{"formula": "HgMnO3", "sg": "R-3", "case": "neutral O vacancy, 40-atom cell", "xc": "LDA+U", "total magnetic moment per cell [μ_B]": 0.000, "highest spin magnetic moment among all atomic sites [μ_B]": 3.025}
{"formula": "InNbO3", "case": "neutral In-on-Nb antisite in a sheet, 30-atom cell", "xc": "HSE06", "calculated maximum gap around the Fermi energy [eV]": 1.755, "calculated HOMO-LUMO energy gap ΔEHL [eV]": 0.094, "total magnetic moment per cell [μ_B]": 2}
{"formula": "Ga4N2AsSb", "sg": "P-4m2", "case": "neutral Ga-on-Sb antisite defect, supercell of 32 atoms", "xc": "rMS-RPBEl", "remark": "doubtful", "density of states within about 0.4 eV of the Fermi energy [states/eV per atom]": 0.186}
{"formula": "Pd6AgSb", "sg": "P4/mmm", "case": "Cd substituting for Ag, 1 in 4", "xc": "LDA", "remark": "doubtful: it includes the strain energy of another functional's geometry", "substitution energy E_sub [eV]": -0.97}
{"formula": "IrCuAl2", "sg": "Fm-3m", "case": "neutral Ir-on-Cu antisite, 32-atom cell, from the pure elements", "xc": "optB88-vdW", "remark": "doubtful: it includes the strain energy of another functional's geometry", "defect formation enthalpy ΔHf [eV]": -1.59}
{"formula": "Ba2InO4", "sg": "I4/mmm", "case": "(001) face, 19.8 Å thick film", "xc": "r2SCAN", "work function Φ [eV]": 4.20}
{"formula": "Fe4Zn3", "case": "(001)-oriented slab, ~10 Å thick ({100} of the parent cubic lattice), outermost Zn replaced by In", "xc": "LDA", "density of states within about 0.2 eV of the Fermi energy [states/eV per atom]": 1.011, "spin polarization near EF [%]": 10.14, "highest spin magnetic moment among all atomic sites [μ_B]": 2.001}
{"formula": "Bi2Sb4SeTe8", "sg": "C2/m", "case": "2D form, layer count 2", "xc": "HSEsol", "CBM effective mass [m0]": 0.10}
{"formula": "Cr2Rh9Co", "sg": "P4/mmm", "case": "Mn substituting for Co, 1 in 4", "xc": "PBEsol", "substitution energy E_sub [eV]": -0.71}
{"formula": "Sn2Si5Ge7", "sg": "P1", "case": "neutral Ge vacancy (site 7 of 7), relative to the pure elements, supercell of 28 atoms", "xc": "PET-OMat-S (machine-learned potential)", "defect formation enthalpy ΔHf [eV]": 1.93}
{"formula": "Sr2IrBiO6", "sg": "P-1", "xc": "HSEsol", "remark": "not the ground state; doubtful", "net spin moment [μB per atom]": 0.20}
{"formula": "FrAg3S2", "sg": "P-3m1", "xc": "HSE06", "formation energy from the elements [eV per atom]": -0.52}
{"formula": "Pb8S3Se4Te", "sg": "P4/mmm", "case": "Cl replacing Se (site 2 of 2), sublattice concentration 1/8", "xc": "r2SCAN", "remark": "doubtful", "total magnetic moment per cell [μ_B]": 0.124, "highest spin magnetic moment among all atomic sites [μ_B]": 0.019}
{"formula": "Cr2CoB2", "sg": "P4/mbm", "xc": "HISS", "density of states within about 0.2 eV of the Fermi energy [states/eV per atom]": 0.224, "spin polarization near EF [%]": -2.02, "highest spin magnetic moment among all atomic sites [μ_B]": 2.210}
{"formula": "Ag4CdGe2S7", "sg": "Cc", "case": "Ga replacing Ge (site 1 of 2), sublattice concentration 1/4", "xc": "r2SCAN", "substitution energy E_sub [eV]": -0.24}
{"formula": "Fe4CoAl2", "sg": "R-3m", "case": "(0001) face, 5.8 Å thick film", "xc": "LDA", "remark": "doubtful: it includes the strain energy of another functional's geometry", "surface energy σ [J/m²]": 3.37}
{"formula": "Pd4Au4Ag", "sg": "I4/mmm", "xc": "mBEEF", "density of states within about 0.2 eV of the Fermi energy [states/eV per atom]": 0.608}
{"formula": "CaRh2Al2", "sg": "P4/mbm", "case": "(100) face, 3.7 Å thick film", "xc": "r2SCAN", "surface energy σ [J/m²]": 1.95}
{"formula": "PdHg", "sg": "P213", "measured": "PdHg (P4/mmm): volume 16.95 Å³/atom (diffraction)", "xc": "PBEsol", "average volume per atom [Å3/atom]": 17.5}
{"formula": "NaSrCuF6", "sg": "P312", "case": "neutral Cu self-interstitial, relative to the pure elements, supercell of 27 atoms", "xc": "r²SCAN+rVV10", "defect formation enthalpy ΔHf [eV]": -1.93}
{"formula": "Hf3Fe2Cu", "sg": "P4/mmm", "case": "(110) face, 10.9 Å thick film", "xc": "r²SCAN+rVV10", "surface energy σ [J/m²]": 2.43}
{"formula": "SnSiO4", "sg": "Cmmm", "case": "(010) surface, 12.9 Å film", "xc": "HSE06@PBE", "calculated minimum direct energy gap [eV]": 3.483}
{"formula": "MnGaGe", "sg": "P4/nmm", "case": "Fe substituting for Mn, 1 in 8", "xc": "MACE-MPA-0 (machine-learned potential)", "substitution energy E_sub [eV]": 0.13}
{"formula": "CrGa4", "sg": "R-3m", "case": "Ti replacing Cr, sublattice concentration 1/5", "xc": "HSE06", "substitution energy E_sub [eV]": 0.11}